Calculated properties

SmOBr [R-3m] was studied in r2SCAN+rVV10, where its E_form equals -3.20 eV per atom. As measured, SmOBr (P4/nmm) has a formation enthalpy of -941.3 kJ/mol (with estimated heat capacities, at 298 K, by Knudsen effusion).
LiCaScN2 [#156] was studied in r2SCAN+rVV10, where its mean atomic volume equals 12.8 Å^3/atom.
Within GGA-PBEsol, TlPbSe2 [P4/mmm] is found to have a calculated E_gap of 0.00 eV.
Within r²SCAN, KNbB2O6 [#9] is found to have an E_form of -2.69 eV per atom.
Within r²SCAN, ScRhH3 [#62] is found to have a mean atomic volume of 8.6 Å^3/atom.
ordered K0.5Na0.5Cl [#59] was studied in r2SCAN+rVV10, where its mean atomic volume equals 26.1 Å^3/atom.
Within HSE, BaCd2P2 [P-3m1] is found to have a calculated E_gap of 1.54 eV. Experiment gives it a band gap of 1.46 eV (powder, photoluminescence).
Within r²SCAN, RuPdAl2 [#123] is found to have a D_calc of 8.02 g cm⁻³, a cohesive energy (E_coh) of 5.29 eV per atom and a total density of states (TDOS) at EF of 0.181 per eV per atom.
ZrReBe [#62] (wavelength: 450, thickness: 10) was studied in PBEsol, from the optical spectrum, where its conduction-electron plasma energy equals 3.61 eV.
LiSbO3 [#12] was studied in r²SCAN, where its net magnetization equals 0.00 Bohr magnetons per atom.
CdBe(SCN)4 [P21] was studied in r²SCAN, where its net magnetization equals 0.00 Bohr magnetons per atom.
Sr(N3)2 [#70] was studied in r2SCAN, of the electrons alone, at long wavelengths, where its RI equals 1.685 and its optical anisotropy Δn equals 0.362.
NaTaO3 [#160] was studied in r2SCAN, of the electrons alone, at long wavelengths, where its RI equals 2.129 and its optical anisotropy Δn equals 0.020.
K2TeSe2 [#36] was studied in r²SCAN, where its mean atomic volume equals 32.5 Å^3/atom.
Within r²SCAN, SmNbO4 [#13] (remark: 4f moments left out) is found to have a net magnetization of 0.00 Bohr magnetons per atom.
Within r²SCAN, SrCa2Cu2N3 [#139] is found to have a mean atomic volume of 16.3 Å^3/atom.